Computed values

With DFT-PBE, we obtain for Nb substituting for Ti (site 2 of 3) in ZrTi3Si4 (Pm) (1 in 12) an a of 5.106 Å, a cell parameter along the b axis of 3.689 Å, a unit-cell edge length c of 6.677 Å, an average distance from the dopant site to its 7 nearest neighbors of 2.658 Å and a ΔV/V (per-atom volumes) of 0.196 %. Calculations on a neutral V vacancy in VTaNbC3 (P3m1) (24-atom cell) with DFT-PBEsol yield a density of states within about 0.4 eV of the Fermi energy of 0.332 states/eV per atom. With DFT-PBE, we obtain for a sheet of Sn<sub>2</sub>GeSe<sub>6</sub> an ionization potential (IP) of 5.77 eV. Calculations on the (11-20) Ga<sub>2</sub>NAs surface (P3m1, no. 156) (film thickness 3.6 Å) with DFT-PBEsol yield an ionization potential (IP) of 5.34 eV. With SCAN, we obtain for BiHg<sub>3</sub>SbS<sub>2</sub>Cl<sub>8</sub> (Cm, no. 8) a harmonic mean of the directional hole effective masses of 2.903 m₀. Calculations on a (001) film of Pt<sub>2</sub>Mo (about 12 Å thick, with nickel in place of the outermost platinum) with r2SCAN+rVV10 yield a vacuum work function of 5.22 eV. Calculations on the (010) Ge3 S1 Se1 Te1 surface (Cm, no. 8) (6.0 Å thick film) with DFT-PBE yield a specific surface energy of 0.29 J m-2. Calculations on the (100) anatase titanium(IV) oxide surface (film thickness 5.7 Å) with Buckingham (force field) yield a specific surface energy of 1.64 J m-2. In experiments on TiO2 (anatase, I41/amd), the mean surface energy is 0.7 J/m². With DFT-PBEsol, we obtain for Al<sub>4</sub>Ru<sub>3</sub>Ni (Im-3m, no. 229) an a of 5.901 Å. Calculations on Li<sub>i</sub>[0] in ordered LiCl<sub>0.5</sub>Br<sub>0.5</sub> (P4/mmm, no. 123) (simulation box of 32 atoms) with DFT-PBEsol yield a net spin magnetic moment per cell of 1 μB and a maximum site-projected spin moment of 0.884 μB. Calculations on a sheet of ScHO2 (Cmc21) (1 layer) with r2SCAN+D3(BJ) yield a cleavage energy E<sub>cl</sub> of 0.91 J m-2. With DFT-PBEsol, we obtain for Cd<sub>6</sub>Te<sub>3</sub>S<sub>2</sub>Se (Cm, no. 8) an average electron effective mass of 0.07 m₀. With DFT (LDA), we obtain for 4H-carborundum a volume per atom of 10.1 A^3/atom. Experimentally, SiC (R3m) has a volume of 10.35 Å³/atom (diffraction). Calculations on V<sub>In</sub>[0] (next to 1 As and 3 Sb) in In<sub>4</sub>BAs<sub>2</sub>Sb<sub>3</sub> (Cm, no. 8) (30-atom cell, chemical potentials of the pure elements) with DFT-PBE (remark: doubtful: it includes the strain energy of another functional's geometry) yield a defect formation energy of 0.39 eV. With vdW-DF-cx, we obtain for the (001) surface of In (I4/mmm) (6.7 Å film) a calculated bandgap energy of 0.00 eV. When bulk In (I4/mmm) is measured, the band gap is 0 eV (a metal, no gap). Calculations on the (010) ordered Sn<sub>0.5</sub>Ge<sub>0.5</sub>O<sub>2</sub> surface (P2<sub>1</sub>/c, no. 14) (film thickness 7.0 Å) with DFT-PBEsol yield an ionization potential (IP) of 7.91 eV. With DFT-PBEsol, we obtain for the (100) ordered Hf<sub>0.5</sub>Ti<sub>0.5</sub>O<sub>2</sub> surface (C2/m, no. 12) (film thickness 15.1 Å) a specific surface energy of 1.05 J m-2. Calculations on Ba2SO (P4/mmm) with MACE-MPA-0 (machine-learned potential) (remark: doubtful: the cell and its end members may not have kept one structure) yield an energy of mixing ΔE<sub>mix</sub> (reference states: BaO and BaS, both in space group Fm-3m) of 185.7 meV/atom. With r2SCAN+D3(BJ), we obtain for GaTe (R3m) an average electron effective mass of 0.26 m₀. With rev-vdW-DF2, we obtain for Te<sub>Ti</sub>[0] in TiMoSe<sub>2</sub>Te<sub>2</sub> (P3m1, no. 156) (24-atom cell, chemical potentials of the pure elements) a defect formation energy of 3.64 eV. Calculations on Cd2ZnHgTe4 (Cm) with Stillinger-Weber (force field) yield a volume per atom of 32.4 A^3/atom. Calculations on the (100) surface of FeNiB2 (Pmn21) (4.6 Å film) with DFT (LDA) (remark: doubtful) yield a vacuum work function of 5.29 eV. Calculations on the (100) ordered Ga<sub>0.2</sub>Al<sub>0.8</sub>P surface (Imm2, no. 44) (film thickness 3.9 Å) with DFT (r2SCAN) yield an ionization potential (IP) of 6.24 eV. With DFT (r2SCAN), we obtain for the (001) surface of Ni2GeSi (P21) (9.2 Å film) a vacuum work function of 4.63 eV. Calculations on V<sub>Zn</sub>[0] in ordered Mg<sub>0.5</sub>Zn<sub>0.5</sub>O (Cmmm, no. 65) (32-atom cell, chemical potentials of the pure elements) with DFT-PBE yield a defect formation energy of 5.71 eV. Calculations on the (11-20) NiMgO<sub>2</sub> surface (R-3m, no. 166) (film thickness 8.9 Å) with DFT-PBE yield a vacuum work function of 3.67 eV. Calculations on the (001) layered perovskite dipotassium manganese tetrafluoride surface (film thickness 19.7 Å) with DFT (LDA) yield a magnetic moment of 0.71 μB/atom. Calculations on the (111) Sn<sub>2</sub>Ag surface (Fm-3m, no. 225) (film thickness 15.7 Å) with DFT-PBE yield a mean distance to the closest neighbouring atom of 2.910 Å, a film thickness t from the outermost nuclear positions of 13.53 Å and a minimum interatomic distance of 2.890 Å. With r2SCAN+rVV10, we obtain for the (100) CoThSi<sub>3</sub> surface (I4mm, no. 107) (film thickness 8.3 Å) a vacuum work function of 3.92 eV. With PW91, we obtain for the (100) β-Sn-type indium monoantimonide surface (film thickness 8.7 Å) a calculated bandgap energy of 0.00 eV. In the lab, bulk InSb (cubic, F-43m) shows a band gap of 0.18 eV (300 K). With DFT-PBEsol, we obtain for Cd substituting for In (site 1 of 2) in InGaP2 (R3m) (1 in 8) (remark: doubtful) a net spin magnetic moment per cell of 0.317 μB and a maximum site-projected spin moment of 0.030 μB. Calculations on the (100) AlLaCaO<sub>4</sub> surface (I4mm, no. 107) (film thickness 5.6 Å) with HSE06@PBE yield a calculated bandgap energy of 3.41 eV.